MgHfPt₂As₂ [I4̄2d, No. 122] by PBEsol => density of states within about 0.4 eV of the Fermi level 0.101 states/eV per atom
LiMgFeO₃ [C2, No. 5] by r2SCAN => largest spin moment on one atom 3.995 μB
Na₅GaGe₂ [P2₁/m, No. 11] by PET-OMat-S (machine-learned potential) => volume 27.1 Å³/atom
SrY4Rh5 [P4/mmm], (110) surface, 7.2 Å film by PBEsol (remark: doubtful) => density of states within about 0.2 eV of the Fermi level 0.714 states/eV per atom
GaAlPAs [P3m1, No. 156], neutral Al-on-P antisite (Al_P), 36-atom cell by PBEsol (remark: doubtful: two programs disagree under PBEsol) => net spin moment of the cell 0.236 μB
NiAuSnSb [P3m1, No. 156], As substituting for Sn (As_Sn), 1 in 9 by r2SCAN => substitution energy 0.37 eV
Ba₅La₃S₈ [R3̄m, No. 166], Cs substituting for Ba (Cs_Ba) (site 2 of 3), 1 in 10 by PBEsol => substitution energy 2.01 eV
YScN₂(110) [I4₁/amd, No. 141], 16.6 Å film by HSE06 => electron affinity 2.20 eV
Ag2CrO2 [P-3m1], (10-10) surface, 5.0 Å film by MS-B86bl (remark: doubtful: it includes the strain energy of another functional's geometry) => surface energy 0.96 J/m2
TiCoAl [Cmcm, No. 63], neutral vacant Al site (Va_Al), 36-atom cell by BEEF-vdW => density of states within about 0.4 eV of the Fermi level 0.885 states/eV per atom
SrAuP(001) [P2₁3, No. 198], 9.8 Å film by r2SCAN => calculated smallest direct gap 0.655 eV
Zr4Ti2Ni9 [Cm] by r2SCAN => formation energy -0.28 eV/atom
vacancy-ordered double perovskite Rb2SnCl6 [Fm-3m] by PET-OMat-S+D3(BJ) (machine-learned potential) => volume 29.1 Å³/atom [measured: volume 28.94 Å³/atom (diffraction)]
LaPt₂Zn₂ [I4/mmm, No. 139] by HSE06 => bulk modulus 109 GPa
HgMg₂Zn₂SeTe₄ [Cm, No. 8] by HSE06 => calculated band gap 1.19 eV
MoAl5 [R-3c], Ni substituting for Al (next to 9 Al and 3 Mo), 1 in 40 by PBEsol => density of states within about 0.4 eV of the Fermi level 0.242 states/eV per atom
BaIrIn₄ [Pmma, No. 51], Pb substituting for In (Pb_In) (next to 2 Ir), 1 in 16 by HSE06 => substitution energy 0.67 eV
BaNi₂As₂O₈ [R3̄, No. 148], Al substituting for Ni (Al_Ni), 1 in 8 by HSE06 (remark: doubtful: the moment doesn't fit the electron count, so bands are partly filled on this k-mesh) => calculated widest gap near the Fermi level 4.441 eV, calculated gap between filled and empty levels 0.000 eV, net spin moment of the cell 13.25 μB, largest spin moment on one atom 1.716 μB
In₂TeMoO₈ [Cmmm, No. 65] by PBEsol (remark: without LO-TO splitting) => highest zone-center phonon 758 cm-1
In₃Al₃NP₅ [P3m1, No. 156], Hg substituting for In (Hg_In) (next to 3 N and 1 P), 16.7% Hg by SCAN => calculated gap between filled and empty levels 0.000 eV
Rb2ZrClBr5 [I4mm], S substituting for Cl, 1 in 4 by HSE06 => net spin moment of the cell 1 μB, largest spin moment on one atom 0.608 μB
CaY2ZrAs4 [P2/m], neutral Ca vacancy, 32-atom cell by PBEsol => density of states within about 0.4 eV of the Fermi level 0.311 states/eV per atom
Ag2SiSeTe2 [Cmc21], (010) surface, 7.4 Å film by HSE06 => calculated smallest direct gap 1.971 eV
K₄InBr₅(001) [I4/m, No. 87], 9.8 Å film by HSE06 => calculated band gap 3.99 eV
PdCo₃SiGe₃ [Cm, No. 8], Pt substituting for Pd (Pt_Pd), 1 in 4 by r²SCAN+SOC => density of states within about 0.4 eV of the Fermi level 0.518 states/eV per atom
Sr₂RuCoSi₂ [P4̄m2, No. 115], neutral Si-on-Co antisite (Si_Co), 24-atom cell by OFR2 => density of states within about 0.4 eV of the Fermi level 0.644 states/eV per atom
NbRh3In2 [P4/mmm] by r2SCAN => elastic constant C33 251.9 GPa, elastic constant C44 97.96 GPa, Poisson's ratio (Hill average) 0.329, longitudinal speed of sound in a polycrystal 5.145 km/s, transverse speed of sound in a polycrystal 2.600 km/s, elastic Debye temperature 343.0 K
Cs2Zn3S4 [Ibam], Al substituting for Zn (site 2 of 2), 1 in 12 by r²SCAN+rVV10 => substitution energy 1.21 eV
Sr2RhCoSi2 [P-4m2], Pb substituting for Si, 12.5% Pb by TASK => density of states within about 0.4 eV of the Fermi level 0.500 states/eV per atom
SnPbSi₄Ge₆ [C2, No. 5] by HSE06 => calculated band gap 0.76 eV
V₄Ni₂P₃ [Amm2, No. 38] by PBEsol => elastic Debye temperature 597.1 K
SrPt₂In₂ [C2/m, No. 12] by MACE-MPA-0 (machine-learned potential) => formation energy -0.67 eV/atom